First-principles data

| Formula | Space group | Case | Functional | Remark | Result | expt. |
|---|---|---|---|---|---|---|
| RuNiCuAl3 | Amm2, #38 | - | SCAN | - | density of states within about 0.2 eV of the Fermi level 0.390 states/eV per atom | - |
| ZrS2 | - | 2D form, at the lattice parameters of TiS2 | PET-OMat-S (machine-learned potential) | - | lowest optical phonon at the zone centre (negative if imaginary) 125.3 cm⁻¹ | - |
| YGaAlN3 | C2/m, #12 | at the lattice parameters of YScAlN3 | GGA-PBEsol | - | hole mass (harmonic mean over directions) 0.718 m_e | - |
| ordered In0.5Ga0.5S | - | 2D form, at the lattice parameters of InGaSe2 | PBE+D3(BJ) | doubtful | electron affinity 4.91 eV | - |
| Pb5S2SeTe2 | I4mm | - | optB88-vdW | - | mean electron effective mass 0.95 electron masses | - |
| ordered Ga0.5Al0.5N | P3m1, #156 | (0001)-plane biaxial strain: +2.4%, cell clamped out of plane | LDA | - | mean electron effective mass 0.24 electron masses | - |
| TaHfSe4 | P-6m2, #187 | - | rev-vdW-DF2 | - | bulk modulus 43 GPa | - |
| YSc2N3 | C2/m, #12 | (001)-plane biaxial strain: +1.5% | GGA-PBE | - | volume 12.9 Å³ per atom | - |
| TaNbN | P3m1, #156 | at the lattice parameters of TaNbC | LDA | - | calculated band gap 0.00 eV | - |
| CoFe | Fd-3m, #227 | - | GGA-PBEsol | doubtful | density of states within about 0.4 eV of the Fermi level 1.435 states/eV per atom | - |
| ordered W0.5Mo0.5O3 | Pm, #6 | (001)-plane biaxial strain: -1% | LDA | doubtful | hole mass (harmonic mean over directions) 1.651 m_e | - |
| Sr2ZrHfO6 | I4/m, #87 | - | HSE06@PBE | - | calculated band gap 5.78 eV | - |
| WRuO4 | Cmmm, #65 | P = 8 GPa | GGA-PBEsol | - | volume 10.4 Å³ per atom | - |
| rutile TiO2 | P42/mnm, #136 | (100)-plane biaxial strain: +3%, cell clamped out of plane | r²SCAN | without LO-TO splitting | highest zone-center phonon frequency 745 cm⁻¹ | unstrained TiO2 (rutile, P42/mnm): highest zone-centre phonon 826 cm⁻¹ (B2g, highest Raman-active mode) |
| NaCl-type ZnS | - | - | PBE+D3(BJ) | doubtful: it includes the strain energy of another functional's geometry | energy relative to the P3m1 structure 246.9 meV/atom | - |
| cubic BaSnO3 | Pm-3m | - | PET-OMat-S (machine-learned potential) | - | volume 14.7 Å³ per atom | volume 13.87 Å³/atom (diffraction) |
| wurtzite Si0.5Ge0.5 | - | (0001)-plane biaxial strain: -1.6% | GW (G0W0 from PBE) | - | calculated smallest direct gap 1.220 eV | - |
| Ag2In2Sn | Cm | - | AM05 | - | calculated band gap 0.00 eV | - |
| wurtzite MgSe | - | [0001]–[11-20] shear strain: +1.8% | SevenNet-0 (machine-learned potential) | - | energy relative to the unstrained cell 0.477 meV/atom; shear stress 0.307 GPa | - |
| Rb | Fm-3m, #225 | - | PET-OMat-S (machine-learned potential) | - | volume 91.4 Å³ per atom | Rb (Im-3m): volume 87.10 Å³/atom (5 K, diffraction) |
| InGaPSb | P2221 | - | MACE-MPA-0 (machine-learned potential) | - | lowest optical phonon at the zone centre (negative if imaginary) 48.89 cm⁻¹ | - |
| ordered Sn0.2Si0.8C | P3m1, #156 | (0001)-plane biaxial strain: -0.8% | PET-OMAD-S (machine-learned potential) | - | volume 11.2 Å³ per atom | - |
| CuCoNiAl | F-43m, #216 | - | PET-OMat-S (machine-learned potential) | not the ground state | formation energy -0.18 eV per atom | - |
| Au2O3 | Fdd2 | - | GGA-PBE | - | shear modulus (Hill average) 40.15 GPa; Young's modulus (Hill average) 103.7 GPa | - |